Simulation summary

| compound | space group | system | method | remark | result | expt. |
|---|---|---|---|---|---|---|
| CoCu | R3̄m, rhombohedral | - | SevenNet-0 (machine-learned potential) | without LO-TO splitting | highest zone-center phonon frequency 251 cm⁻¹ | - |
| K5RbS6 | Amm2 | -1.5% biaxial strain in the (100) plane | DFT-PBE | - | longest distance from K to its first shell of neighbours 3.337 Å; strain normal to the (100) plane 1.378 % | - |
| BaSrRu2O6 | Imm2 | -2% biaxial strain in the (001) plane | WC | - | density of states within about 0.2 eV of the Fermi level 0.564 states/eV per atom; spin polarisation near the Fermi level -0.50 %; largest spin moment on one atom 0.986 μB | - |
| SnZr2WS8 | P3m1 | - | DFT (LDA) | - | volume 20 Å³ per atom | - |
| ordered Sn₀.₁₂₅Si₀.₈₇₅ | P4̄m2, tetragonal | on the lattice of GeSi7 | GFN1-xTB (tight binding) | - | elastic constant C44 39.27 GPa; Poisson's ratio (Hill average) 0.338; longitudinal speed of sound in a polycrystal 7.099 km/s; transverse speed of sound in a polycrystal 3.513 km/s; elastic Debye temperature 417.4 K | - |
| Mg₅Zn₂O₇ | C2/m, monoclinic | +4.5% uniaxial strain along [010], other dimensions held | DFT-PBEsol | - | mean electron effective mass 0.29 electron masses | - |
| ordered WNbSi₁.₅Ge₀.₅ | Pmm2, orthorhombic | - | vdW-DF | - | density of states within about 0.2 eV of the Fermi level 0.555 states/eV per atom | - |
| GeS₂ | Pa3̄, cubic | - | PET-MAD-S 1.6 (machine-learned potential) | doubtful: it includes the strain energy of another functional's geometry | formation energy 0.0 eV per atom | GeS2 (P21/c): formation enthalpy -0.431 eV per atom (at 298 K, by fluorine bomb calorimetry) |
| MoWO₅ | I4mm, tetragonal | at 10 GPa | CHGNet 0.3.0 (machine-learned potential) | doubtful: it relaxed to a cell whose proportions differ from the given one's by over 8% | volume 16 Å³ per atom | - |
| ordered Na₀.₅Li₀.₅NbO₃ | R3, rhombohedral | - | HSE06@PBE | - | calculated band gap 6.0 eV | - |
| Sr₂SnZrO₆ | Pmm2, orthorhombic | - | DFT-PBE | - | formation energy -2.9 eV per atom | - |
| HfWTi2Si4 | Pm | -3% biaxial strain in the (001) plane | DFT (LDA) | - | density of states within about 0.2 eV of the Fermi level 0.495 states/eV per atom | - |
| W2TiRuO8 | Pm | +1.5% biaxial strain in the (001) plane | DFT-PBE | - | volume 11 Å³ per atom | - |
| Ir₂RhAl₃ | P4/mmm, tetragonal | - | DFT-PBE | - | lowest optical phonon at the zone centre (negative if imaginary) 89.69 cm⁻¹ | - |
| Al₂GaPAs₂ | Imm2, orthorhombic | - | PBEsol+SOC | - | calculated smallest direct gap 1.380 eV | - |
| ordered CdAl₀.₅In₁.₅O₄ | R3̄m, rhombohedral | - | rSCAN | - | calculated smallest direct gap 1.550 eV | - |